PET-OMat-S (machine-learned potential) predicts that AlNbRu6 (P4/mmm, No. 123) (+3.6% biaxial strain in the (001) plane) has a volume of 14.7 Å³/atom.
MACE-MPA-0 (machine-learned potential) predicts that Ti2NbMo3 (Cmmm, No. 65) (+2.4% biaxial strain in the (001) plane) has a volume of 16.7 Å³/atom.
DFT-PBEsol gives Ga6S7 (P2_1/m, No. 11) (at 6 GPa) a volume of 16.9 Å³/atom.
MACE-MPA-0 (machine-learned potential) gives Mg3CoF8 (Cmmm, No. 65) (+2% biaxial strain in the (100) plane) a volume of 12.0 Å³/atom.
DFT (LDA) predicts that RuCoAl2 (P4/mmm, No. 123) has a volume of 12.1 Å³/atom.
DFT-r2SCAN gives PtPd3CuAl3 (P4mm, No. 99) (-1.2% biaxial strain in the (100) plane) a volume of 13.9 Å³/atom.
DFT-PBE gives AgCu2AuSn2 (I4mm, No. 107) (-1% biaxial strain in the (100) plane) a volume of 18.7 Å³/atom.
SCAN predicts that LaMg3 (Fm-3m) has a volume of 26.3 Å³/atom. In experiments on it, the volume is 26.16 Å³/atom (diffraction).